First-principles data

| formula | space group | case | functional | volume [Å³/atom] | expt. |
|---|---|---|---|---|---|
| Co2AuSn2 | P3m1 | at 3 GPa | DFT-PBEsol | 16.1 | - |
| cubic PdSn2 | Fm-3m | - | DFT (LDA) | 21.7 | PdSn2 (I41/acd): volume 21.37 Å³/atom (diffraction) |
| Mg2CdZn2O5 | I-4m2 | - | DFT (LDA) | 12.4 | - |
| orthorhombic InNbO4 | Cmcm | - | DFT-r2SCAN | 14.8 | InNbO4 (P2/c): volume 11.96 Å³/atom (diffraction) |
| trigonal Ta2PtAl3 | P3m1 | - | DFT-r2SCAN | 16.4 | - |
| L21 ScCu2In | - | - | DFT-r2SCAN | 16.1 | volume 16.09 Å³/atom (diffraction) |
| monoclinic OsHBr6 | C2/m | - | rVV10 | 26.4 | - |
| tetragonal In4NPAs2 | P-4m2 | - | DFT-r2SCAN | 24.0 | - |
| tetragonal Ru2NiGa | P4/mmm | - | PET-OMat-S (machine-learned potential) | 13.1 | - |
| tetragonal MgMo2Si2 | P4/mbm | - | DFT-r2SCAN | 14.5 | - |
| tetragonal ordered Mg0.5Cd0.25Zn0.25Te | P-4m2 | pressure: 3 GPa | DFT-PBEsol | 30.2 | - |
| hexagonal WTiRu6 | P-6m2 | - | PET-MAD-S 1.6 (machine-learned potential) | 14.0 | - |
| tetragonal Ti5Ru4Al | P4/mmm | - | MACE-MPA-0 (machine-learned potential) | 14.9 | - |
| alpha-Al4SiC4 | - | under uniaxial strain of +2% in the [1-100] direction | DFT-PBEsol | 11.3 | unstrained Al4SiC4 (P63mc): volume 11.20 Å³/atom (298 K, diffraction) |
| rhombohedral BaAl2TiO6 | R-3 | - | DFT-r2SCAN | 13.5 | - |
| rhombohedral La2S3 | R-3 | - | DFT-HSE06 | 31.5 | La2S3 (Pnma): volume 25.78 Å³/atom (diffraction) |